At the DFT (PBE) level, tetragonal WSi2 (space group I4/mmm) (-0.8% biaxial strain in the (001) plane) shows a computed bandgap of 0.00 eV. In the lab, WSi2 (hexagonal, P6222) shows a band gap of 0.4 eV (film, thermal gap from intrinsic region above 800 K, metastable phase, sheet resistivity vs temperature). According to DFT-LDA, ZnScAlO4 (space group Imma, No. 74) has a hole effective mass mh* harmonically averaged over directions of 1.003 m₀. According to DFT-LDA, PbPd3S4 (space group Pmmm) has a computed bandgap of 0.00 eV. According to LDA (VWN), Sr2NiTeO6 (space group I4/m, No. 87) (remark: not the ground state) has a net spin moment of 0.20 μB per atom. According to DFT (PBEsol), Ga5P4As (space group R3m, No. 160) has a lattice parameter a of 3.876 Å, a lattice parameter c of 47.47 Å, a mass density of 4.414 g/cm3 and a mean NN distance of 2.361 Å. At the DFT (PBEsol) level, MnNiZn2 (space group P4/mmm, No. 123) shows a density of states within about 0.2 eV of the Fermi energy of 0.601 states/eV per atom, a mean Fermi speed of 4.113 10⁵ m/s, a spin polarization P close to the Fermi level of -35.86 % and a largest local spin magnetic moment μ_spin of 2.622 μB. At the optB88-vdW level, WMoSe4 (space group P-3m1, No. 164) (under biaxial strain of +3% in the (0001) plane, other dimensions fixed) shows a computed bandgap of 0.60 eV. When Mo0.5W0.5Se2 (monolayer, P63/mmc) is measured, the optical gap is 1.65 eV (monolayer, 12 K, photoluminescence). At the DFT (PBEsol) level, Hf2ZrSiO8 (space group Amm2, No. 38) shows an enthalpy of formation of -3.13 eV atom⁻¹. According to DFT (PBE), LaPt5 (space group P6/mmm, No. 191) (ε_biax = -1.5% in the (0001) plane) (remark: doubtful) has a density of states within about 0.2 eV of the Fermi energy of 0.615 states/eV per atom. At the SevenNet-l3i5 (machine-learned potential) level, Bi (bismuth) (space group Fm-3m, No. 225) shows an energy difference ΔE with respect to the Pm-3m phase of 75.89 meV/atom. At the r2SCAN+rVV10 level, FeAuNi2 (space group R-3m) shows a density of states within about 0.2 eV of the Fermi energy of 0.857 states/eV per atom, a mean Fermi speed of 3.913 10⁵ m/s, a spin polarization P close to the Fermi level of -67.94 % and a largest local spin magnetic moment μ_spin of 3.046 μB. According to GLLB-SC, Ti3PtS8 (space group R-3m, No. 166) has an electron effective mass m* of 0.41 m₀.